CuPbF6 in P3
functional: DFT (LDA)
net magnetization: 0.0 μB/atom

FePtCuNi2 in Pm, Pm ordering, 47% unlike pairs
functional: DFT (PBEsol)
lattice parameter a: 4.499 angstrom
unit cell dimension b: 2.595 angstrom
cell length c: 10.37 angstrom
density ρ: 11.97 g/cc
mean nearest-neighbour distance: 2.481 angstrom
cell angle beta (conventional cell): 98.39 deg

CdGaPSe in R3m
functional: PET-OMat-S (machine-learned potential)
remark: without LO-TO splitting
top zone-centre optical mode: 307 1/cm

PtNO2F6 in Cmmm, P = 4 GPa
functional: DFT (LDA)
net magnetization: 0.0 μB/atom

Ni3AgSb2Bi in Cm
functional: MACE-MPA-0 (machine-learned potential)
V/N: 19 Å³/atom

Ba2Pd6GaAs in R-3m
functional: hybrid DFT (HSE06)
V/N: 22 Å³/atom

La2Mn2CSi2 in C2/m
functional: DFT (r2SCAN)
lattice parameter a: 11.15 angstrom
unit cell dimension b: 4.049 angstrom
cell length c: 7.242 angstrom
density ρ: 5.929 g/cc
mean nearest-neighbour distance: 2.212 angstrom
cell angle beta (conventional cell): 128.7 deg

BaCo6As2 in P4/mmm, +2.4% (001) biaxial strain, out-of-plane dimension fixed
functional: DFT (PBEsol)
mean nearest-neighbour distance: 2.469 angstrom
distance from arsenic to the closest atom in its first coordination shell: 2.340 angstrom
maximum first-shell bond length around arsenic: 2.340 angstrom

Ca2NiN2 in I4/mmm
functional: mBJ
net magnetization: 0.0 μB/atom

MgScIr4 in F-43m
functional: DFT (LDA)
DOS near E_F (about ±0.2 eV): 0.869 states/eV per atom
Hill-averaged shear modulus G_H: 94.86 GPa
VRH Young's modulus: 252.5 GPa
elastic modulus C11: 334.7 GPa
elastic modulus C12: 205.9 GPa
elastic modulus C44: 123.0 GPa

C16H8Br2N2O2 in P2_1/c
functional: HSE06+D3
calculated smallest direct gap: 1.652 eV
experiment: C16H8Br2N2O2 (P21/c): optical gap = 1.71 eV (film, 20 nm, UV-vis absorption)

C6H4F8N2O6 in P-1, under biaxial strain of -0.8% in the (100) plane
functional: HISS
calculated smallest direct gap: 7.341 eV

TaNb2Ni2Al7 in Cm, -1.5% uniaxial strain along [010]
functional: DFT (r2SCAN)
DOS near E_F (about ±0.4 eV): 0.563 states/eV per atom
strain energy: 3.022 meV atom⁻¹
uniaxial normal stress (compression negative): -4.247 GPa

Tl2CrF6 in P-3m1
functional: DFT (LDA)
DOS near E_F (about ±0.2 eV): 0.685 states/eV per atom
electron spin polarization in an energy window around E_F: 100 %
maximum local spin moment: 1.878 μB

Heusler NbCo2Al in Fm-3m, -1% uniaxial strain along [001]
functional: PET-OMat-S (machine-learned potential)
strain energy: 0.946 meV atom⁻¹
uniaxial normal stress (compression negative): -2.316 GPa

V5Ir in Cmmm
functional: PET-OMat-S (machine-learned potential)
V/N: 13 Å³/atom